DFT results

Within DFT (PBEsol), rhombohedral FeF3 [R-3c] is found to have a cell length a of 5.174 angstrom, a unit-cell parameter c of 13.42 angstrom, a volumetric mass density of 3.613 g/cm3 and an average nearest-neighbour interatomic distance of 1.934 angstrom. Measurements on it find a = 5.2, c = 13.323 Å (D0_12) and a density of 3.52 g/cm³ (293 K). Within DFT (PBEsol), GaAgOS [Pmm2] is found to have a cell length a of 3.270 angstrom, a unit-cell parameter b of 3.640 angstrom, a unit-cell parameter c of 5.678 angstrom, a volumetric mass density of 5.545 g/cm3, an average nearest-neighbour interatomic distance of 2.101 angstrom and a minimum distance from S to its nearest neighbors of 2.270 angstrom. cobalt monoboride [Pnma] (-1% uniaxial strain along [100]) was studied in DFT (PBEsol), where its cell length a equals 5.027 angstrom, its unit-cell parameter b equals 3.060 angstrom, its unit-cell parameter c equals 3.895 angstrom, its volumetric mass density equals 7.732 g/cm3, its average nearest-neighbour interatomic distance equals 1.952 angstrom and its minimum distance from Co to its nearest neighbors equals 2.052 angstrom. In experiments on CoB (Pnma), a = 5.25, b = 3.042, c = 3.956 Å (powder X-ray diffraction, on the paper's own axes). In experiments on unstrained CoB (orthorhombic, Pnma), the density is 7.32 g/cm³. Within DFT (PBEsol), Ti3WHfC5 [R3m] (+2% uniaxial strain along [0001]) is found to have a cell length a of 3.073 angstrom, a unit-cell parameter c of 38.62 angstrom, a volumetric mass density of 8.930 g/cm3, an average nearest-neighbour interatomic distance of 2.178 angstrom, a minimum distance from C to its nearest neighbors of 2.164 angstrom and a longest center-to-vertex distance in the C coordination polyhedron of 2.283 angstrom. RuMoN2 [P3m1] (at 10 GPa) was studied in DFT (r2SCAN), where its cell length a equals 2.861 angstrom, its unit-cell parameter c equals 11.11 angstrom, its volumetric mass density equals 9.495 g/cm3, its average nearest-neighbour interatomic distance equals 2.067 angstrom, its minimum distance from N to its nearest neighbors equals 1.949 angstrom and its longest center-to-vertex distance in the N coordination polyhedron equals 2.269 angstrom. Within PBE+D3(BJ), PtSnSSe3 [P3m1] is found to have a cell length a of 3.770 angstrom, a unit-cell parameter c of 10.67 angstrom, a volumetric mass density of 7.365 g/cm3 and an average nearest-neighbour interatomic distance of 2.587 angstrom. Within DFT (PBE), Sn3Si5 [R3m] is found to have a cell length a of 4.186 angstrom, a unit-cell parameter c of 41.05 angstrom, a volumetric mass density of 3.972 g/cm3 and an average nearest-neighbour interatomic distance of 2.476 angstrom. Fe3NiB2 [Fmm2] was studied in DFT (PBEsol), where its cell length a equals 4.164 angstrom, its unit-cell parameter b equals 7.036 angstrom, its unit-cell parameter c equals 7.093 angstrom, its volumetric mass density equals 7.921 g/cm3, its average nearest-neighbour interatomic distance equals 2.118 angstrom and its minimum distance from Fe to its nearest neighbors equals 2.129 angstrom. NiPt2Co2Fe5 [P4/mmm] (+1% uniaxial strain along [110]) was studied in DFT (PBEsol), where its cell length a equals 2.674 angstrom, its unit-cell parameter c equals 16.74 angstrom, its volumetric mass density equals 11.74 g/cm3, its average nearest-neighbour interatomic distance equals 2.475 angstrom, its minimum distance from Ni to its nearest neighbors equals 2.479 angstrom and its longest center-to-vertex distance in the Ni coordination polyhedron equals 2.674 angstrom. Within PBE+D3(BJ), ReMoS3Se [P3m1] (+3.6% biaxial strain in the (0001) plane) is found to have a cell length a of 3.286 angstrom, a unit-cell parameter c of 23.83 angstrom, a volumetric mass density of 6.816 g/cm3, an average nearest-neighbour interatomic distance of 2.429 angstrom, a minimum distance from S to its nearest neighbors of 2.380 angstrom and a longest center-to-vertex distance in the S coordination polyhedron of 2.430 angstrom. tungsten(VI) oxide [P-42_1m] was studied in DFT (r2SCAN), where its cell length a equals 7.594 angstrom, its unit-cell parameter c equals 3.890 angstrom, its volumetric mass density equals 6.864 g/cm3 and its average nearest-neighbour interatomic distance equals 1.798 angstrom. When WO3 (P21/c) is measured, the density is 7.16 g/cm³ (crystalline, approximate). Within DFT (PBEsol), Mo2N [I41/amd] (+3.6% biaxial strain in the (001) plane) is found to have a cell length a of 4.368 angstrom, a unit-cell parameter c of 7.676 angstrom, a volumetric mass density of 9.340 g/cm3, an average nearest-neighbour interatomic distance of 2.044 angstrom, a minimum distance from Mo to its nearest neighbors of 2.044 angstrom and a longest center-to-vertex distance in the Mo coordination polyhedron of 2.187 angstrom. In the lab, unstrained Mo2N (tetragonal, I41/amd) shows a = 4.21, c = 8.06 Å. In the lab, unstrained Mo2N (β, tetragonal, I41/amd) shows a density of 9.3 g/cm³. Zr6CN3 [R3] (-4.5% biaxial strain in the (0001) plane) was studied in DFT (r2SCAN), where its cell length a equals 5.419 angstrom, its unit-cell parameter c equals 16.34 angstrom, its volumetric mass density equals 7.207 g/cm3, its average nearest-neighbour interatomic distance equals 2.239 angstrom, its minimum distance from Zr to its nearest neighbors equals 2.234 angstrom and its longest center-to-vertex distance in the Zr coordination polyhedron equals 2.282 angstrom. tetragonal perovskite PTO (+3% uniaxial strain along [110]) was studied in DFT (PBEsol), where its cell length a equals 3.936 angstrom, its volumetric mass density equals 8.024 g/cm3, its average nearest-neighbour interatomic distance equals 2.016 angstrom, its minimum distance from Ti to its nearest neighbors equals 1.787 angstrom and its longest center-to-vertex distance in the Ti coordination polyhedron equals 1.987 angstrom. Experiment gives unstrained PbTiO3 (P4mm) a density of 7.9 g/cm³ (single crystal). Experiment gives unstrained PbTiO3 (P4mm) a = 3.901, c = 4.15 Å (300 K, synchrotron powder XRD). Within DFT (PBEsol), Ag2MgGeS4 [C2] is found to have a cell length a of 7.987 angstrom, a unit-cell parameter b of 10.90 angstrom, a unit-cell parameter c of 5.647 angstrom, a volumetric mass density of 4.210 g/cm3 and an average nearest-neighbour interatomic distance of 2.329 angstrom. Ta2AgNaO6 [R3] (at 2 GPa) was studied in DFT (PBEsol), where its cell length a equals 5.474 angstrom, its unit-cell parameter c equals 13.64 angstrom, its volumetric mass density equals 8.285 g/cm3, its average nearest-neighbour interatomic distance equals 2.055 angstrom and its average distance from the Ta site to its 6 nearest neighbors equals 1.982 angstrom. Within DFT (PBE), CoNiGeSi [P21] is found to have a cell length a of 4.562 angstrom, a unit-cell parameter b of 4.585 angstrom, a unit-cell parameter c of 4.581 angstrom, a volumetric mass density of 7.569 g/cm3, an average nearest-neighbour interatomic distance of 2.352 angstrom and a cell angle beta (conventional cell) of 90.94 degrees. Within DFT (PBE), ZrHfGeSiO8 [I-4] (+0.8% biaxial strain in the (001) plane) is found to have a cell length a of 4.875 angstrom, a unit-cell parameter c of 10.56 angstrom, a volumetric mass density of 6.596 g/cm3, an average nearest-neighbour interatomic distance of 1.807 angstrom, a minimum distance from O to its nearest neighbors of 1.678 angstrom and a longest center-to-vertex distance in the O coordination polyhedron of 1.793 angstrom. An atomically thin sheet of SbVSe4 (-0.8% uniaxial strain in its plane, at right angles to a shortest lattice vector) was studied in DFT (PBEsol), where its cell length a equals 3.552 angstrom, its unit-cell parameter b equals 6.574 angstrom, its average nearest-neighbour interatomic distance equals 2.515 angstrom, its geometric thickness (center to center of the outermost atoms) equals 3.084 angstrom, its minimum distance from Sb to its nearest neighbors equals 2.711 angstrom and its longest center-to-vertex distance in the Sb coordination polyhedron equals 2.727 angstrom. Within DFT (PBEsol), Ni4Pd2PtFe [Pmm2] (+1% biaxial strain in the (010) plane) is found to have a cell length a of 3.730 angstrom, a unit-cell parameter b of 3.667 angstrom, a unit-cell parameter c of 7.232 angstrom, a volumetric mass density of 11.73 g/cm3, an average nearest-neighbour interatomic distance of 2.506 angstrom and a minimum distance from Pt to its nearest neighbors of 2.607 angstrom. AlScBi2O6 [P4/mmm] (at 6 GPa) was studied in DFT (PBEsol), where its cell length a equals 3.880 angstrom, its unit-cell parameter c equals 7.624 angstrom, its volumetric mass density equals 8.476 g/cm3, its average nearest-neighbour interatomic distance equals 2.041 angstrom, its minimum distance from Al to its nearest neighbors equals 1.786 angstrom and its longest center-to-vertex distance in the Al coordination polyhedron equals 1.940 angstrom. GeSi6 [R3m] (+2% biaxial strain in the (0001) plane) was studied in DFT (PBEsol), where its cell length a equals 3.943 angstrom, its unit-cell parameter c equals 65.66 angstrom, its volumetric mass density equals 2.717 g/cm3, its average nearest-neighbour interatomic distance equals 2.368 angstrom, its minimum distance from Ge to its nearest neighbors equals 2.405 angstrom and its longest center-to-vertex distance in the Ge coordination polyhedron equals 2.411 angstrom. NiPt2CoSi2 [R3m] (at 5 GPa) was studied in DFT (r2SCAN), where its cell length a equals 3.791 angstrom, its unit-cell parameter c equals 19.30 angstrom, its volumetric mass density equals 11.70 g/cm3, its average nearest-neighbour interatomic distance equals 2.268 angstrom, its minimum distance from Co to its nearest neighbors equals 2.214 angstrom and its longest center-to-vertex distance in the Co coordination polyhedron equals 2.302 angstrom. MnCdAsCl [R3m] (-1% biaxial strain in the (10-10) plane) was studied in DFT (PBE) (remark: not the ground state), where its cell length a equals 4.287 angstrom, its unit-cell parameter c equals 20.95 angstrom, its volumetric mass density equals 4.199 g/cm3, its average nearest-neighbour interatomic distance equals 2.534 angstrom, its minimum distance from Mn to its nearest neighbors equals 2.504 angstrom and its longest center-to-vertex distance in the Mn coordination polyhedron equals 2.559 angstrom.